Simulation summary

| Formula | Symmetry | System | observed | Theory | Calculated lowest direct band-gap energy E$_{dir}$ [eV] |
|---|---|---|---|---|---|
| NaBiZr2O6 | R3 | at 4 GPa | - | HSEsol | 4.136 |
| hexagonal Li$_3$Sb | - | at 1.5 GPa | Li3Sb (Fm-3m): smallest direct gap = 3.1 eV (film, optical) | HSE06@PBE | 2.523 |
| ordered Mg$_{0.5}$Zn$_{0.5}$O | P3m1 | +3% biaxial strain in the (0001) plane, other dimensions held | Mg0.5Zn0.5O (alloy, P63mc): band gap = 4.5 eV (film) | GW (G₀W₀@PBE) | 3.165 |
| O3 Si1 Zn1 | Imm2 | - | - | PBE | 2.618 |
| Cd1 Cu2 O4 W1 | I4mm | - | - | LDA+U | 1.029 |
| Ce1 O6 Th2 | Immm | -0.8% uniaxial strain along [001] | - | r2SCAN | 2.186 |
| KBiHf2O6 | Pmm2 | -3% uniaxial strain along [010] | - | PBE | 3.404 |
| Ge1 O2 | I4$_1$/amd | on the lattice of TiO2 | unstrained Ge1 O2 (rutile, P42/mnm): optical gap = 5.35 eV (direct-allowed transition) | WC | 1.553 |
| Ba3 O9 Pb2 Zr1 | P$\bar{3}$m1 | - | - | PBE0@PBE | 3.055 |
| Ga1 Se1 | - | isolated sheet, +1% biaxial strain in its plane | - | LDA | 2.041 |
| Ga2 In1 N4 Sc1 | R3m | - | - | PBE+rVV10L | 1.537 |
| ordered Ge$_{0.5}$Si$_{0.5}$O$_2$ | C2 | +3% uniaxial strain along [001] | - | GLLB-SC | 7.771 |
| ordered CdSe$_{0.5}$Te$_{0.5}$ | P3m1 | +1.5% biaxial strain in the (0001) plane | - | HSE06 | 0.877 |
| Al3 As1 P2 | I$\bar{4}$m2 | - | - | PBE0 | 3.283 |
| Al1 In2 N8 Sc5 | P2 | - | - | HSE06 | 2.527 |
| Mo1 O6 Te1 | P4mm | on the lattice of WMoO6 | - | HSE06 | 2.050 |